PBE run on ZnZrO3 in R3c finished: mean atomic volume = 12.1 A^3/atom
r²SCAN run on L12 AlPt3, on the lattice of FePt3 finished: electronic DOS in a window of about ±0.2 eV centered on the Fermi energy = 0.652 states/eV per atom, mean Fermi velocity ⟨vF⟩ = 4.014 10⁵ m/s
rSCAN run on MgO in Fm-3m, +3% uniaxial strain along [111], other dimensions held finished: calculated direct band gap = 4.839 eV [lab value: unstrained MgO (Fm-3m): band gap = 7.8 eV]
PBEsol run on monoclinic AlGaO6Sc2 in Cm, +1.2% biaxial strain in the (100) plane (remark: doubtful) finished: directionally averaged hole effective mass (harmonic mean) = 2.721 m₀
LDA run on hexagonal MgS2Sn in P-6m2 (remark: doubtful) finished: directionally averaged hole effective mass (harmonic mean) = 0.483 m₀
HSE06@PBE run on CsCl-type BrCs in Pm-3m, +2.4% biaxial strain in the (110) plane finished: calculated direct band gap = 5.577 eV [lab value: unstrained BrCs (Pm-3m): band gap = 7.3 eV]
PBE run on trigonal O9Sr3Ti2Zr in P-3m1, +2.25% shear strain between [11-20] and [0001] finished: calculated band-gap energy = 2.19 eV
PBEsol run on orthorhombic CrHfZr2 in Pmmm, -3% biaxial strain in the (010) plane finished: distance from Cr to its farthest first-shell neighbor = 3.421 Å, εzz (z normal to the (010) plane) = 3.466 %
PBEsol run on monoclinic CCrNTi in Cm, -1.5% biaxial strain in the (001) plane finished: mean atomic volume = 8.8 A^3/atom
PBE run on tetragonal C5Mo2NbTa2 in I4/mmm, -3% biaxial strain in the (001) plane, other dimensions held finished: mean nearest-neighbor separation = 2.150 Å, minimum first-shell distance around Mo = 2.149 Å, distance from Mo to its farthest first-shell neighbor = 2.246 Å
PBE run on orthorhombic O4TiV in Pmc21 finished: electronic DOS in a window of about ±0.4 eV centered on the Fermi energy = 0.223 states/eV per atom, spin polarization near EF = 76.39 %, max. atomic spin moment ms = 1.004 μ_B
HSE06@PBE run on rhombohedral HfS8Sn3 in R-3m, -1.5% uniaxial strain along [1-100] finished: calculated band-gap energy = 1.46 eV